{"formula": "Zr₂AlC MAX phase(112̄0) surface", "sg": "P6₃/mmc", "case": "6.6 Å thick film", "xc": "PET-MAD-S 1.6 (machine-learned potential)", "surface formation energy [J/m2]": 2.1}
{"formula": "ordered Mg₀.₅Zn₀.₅O", "sg": "Cmmm", "case": "neutral V_Mg center, 32 atoms per supercell", "xc": "PBE", "total spin moment m_s of the cell [μB]": 2, "maximum local spin moment [μB]": 0.301}
{"formula": "B2 LuAu(110) surface", "sg": "Pm3̄m", "case": "7.4 Å thick film", "xc": "PBEsol", "surface formation energy [J/m2]": 1.2}
{"formula": "ordered Hg₀.₅Zn₀.₅S", "sg": "Cm", "case": "neutral V_S center (site 4 of 6), 36 atoms per supercell", "xc": "PBE", "average outward relaxation of the first-neighbor shell around the defect [angstrom]": -0.071, "maximum host-atom displacement [angstrom]": 0.776}
{"formula": "ZnAg₃", "sg": "Imm2", "xc": "PET-MAD-S 1.6 (machine-learned potential)", "mean atomic volume [Å3/atom]": 17}
{"formula": "C", "sg": "Fd-3m", "case": "(110) surface, 3.8 Å film, hydrogen-capped", "xc": "HSE06", "E_vac − E_VBM [eV]": 4.6}
{"formula": "HfZrS4", "sg": "P-1", "xc": "PET-OMat-S+D3(BJ) (machine-learned potential)", "K_0 [GPa]": 42}
{"formula": "cubic strontium difluoride(111) surface", "sg": "Fm3̄m", "case": "10.0 Å thick film", "xc": "HSE06@PBE", "computed E_gap [eV]": 8.4}
{"formula": "W₂MoS₅Se", "sg": "Cm", "case": "freestanding sheet, number of layers: 2", "xc": "PBE+D3(BJ)", "remark": "doubtful", "E_vac − E_VBM [eV]": 4.9}
{"formula": "Mg₂TiSnO₆", "sg": "R3", "xc": "rigid-ion Morse (force field)", "shear modulus (VRH average) [GPa]": 73.76, "Hill Young's modulus E_H [GPa]": 191.1, "highest zone-center phonon frequency of the computed cell [cm^-1]": 772.4, "mixing energy relative to MgSnO₃ and MgTiO₃ in the R3̄ structure [meV atom⁻¹]": 1.548, "Poisson's ratio from the Hill-averaged bulk and shear moduli": 0.296, "longitudinal wave velocity of the polycrystalline aggregate [km/s]": 7.358}
{"formula": "AlBN₂(112̄0) surface", "sg": "P3m1", "case": "7.2 Å thick film", "xc": "vdW-DF", "remark": "doubtful: it includes the strain energy of another functional's geometry", "surface formation energy [J/m2]": 1.3}
{"formula": "h-MgO", "sg": "P63/mmc", "case": "(11-20) surface, 7.0 Å film", "xc": "PBE", "electron affinity [eV]": 2.3, "experiment": "MgO (Fm-3m): electron affinity = 1 eV"}
{"formula": "2H-WSe2", "sg": "P63/mmc", "case": "neutral W-on-Se antisite, 24-atom cell, W-rich", "xc": "r2SCAN+rVV10", "ΔE_f [eV]": 5.4}
{"formula": "In₃Al₂As₄Sb(010) surface", "sg": "Cm", "case": "6.4 Å thick film", "xc": "PBE", "E_vac − E_VBM [eV]": 5.0}
{"formula": "TiAgAl₂(110) surface", "sg": "P4/mmm", "case": "10.2 Å thick film", "xc": "PET-OMAD-S (machine-learned potential)", "surface formation energy [J/m2]": 1.5}
{"formula": "InAlO₃(010) surface", "sg": "Cc", "case": "6.1 Å thick film", "xc": "HSE06", "computed E_gap [eV]": 3.6}
{"formula": "CsZr2As2", "sg": "I4/mmm", "case": "(100) surface, 6.8 Å film", "xc": "PBEsol", "mean distance to the closest neighbouring atom [angstrom]": 2.857, "separation of the film's two opposite outermost atomic planes [angstrom]": 4.705, "smallest interatomic separation [angstrom]": 2.569}
{"formula": "ZrTiO4", "sg": "C2", "case": "(100) surface, 9.7 Å film", "xc": "PBEsol", "computed minimum direct band gap [eV]": 3.057, "experiment": "bulk ZrTiO4 (alloy, Pbcn): band gap = 3.65 eV (diffuse reflectance at room temperature)"}
{"formula": "tetragonal platinum monosulfide", "case": "Fe_Pt center, 1/16 substitution", "xc": "r2SCAN", "total spin moment m_s of the cell [μB]": 1.999, "maximum local spin moment [μB]": 2.117}
{"formula": "M'-type yttrium orthotantalate(010) surface", "case": "16.3 Å thick film", "xc": "PBE", "E_vac − E_VBM [eV]": 7.5}
{"formula": "MgCd₂Zn₃O₆", "case": "(101̄0)-oriented film, ~10 Å thick ({11-20} of the parent hexagonal lattice), outermost Cd replaced by Hg", "xc": "r2SCAN", "E_vac − E_VBM [eV]": 6.3}
{"formula": "niobium(IV) selenide", "sg": "P6₃/mmc", "case": "freestanding sheet, number of layers: 2", "xc": "SCAN", "density of states within about 0.2 eV of the Fermi energy [states/eV per atom]": 0.858}
{"formula": "Y₂In", "sg": "P6₃/mmc", "xc": "PBEsol", "mean atomic volume [Å3/atom]": 27, "experiment": "volume = 28.26 Å³/atom (diffraction)"}
{"formula": "Na₂Mg₂SbAs(110) surface", "sg": "Pmma", "case": "6.7 Å thick film", "xc": "LDA", "E_vac − E_VBM [eV]": 4.4}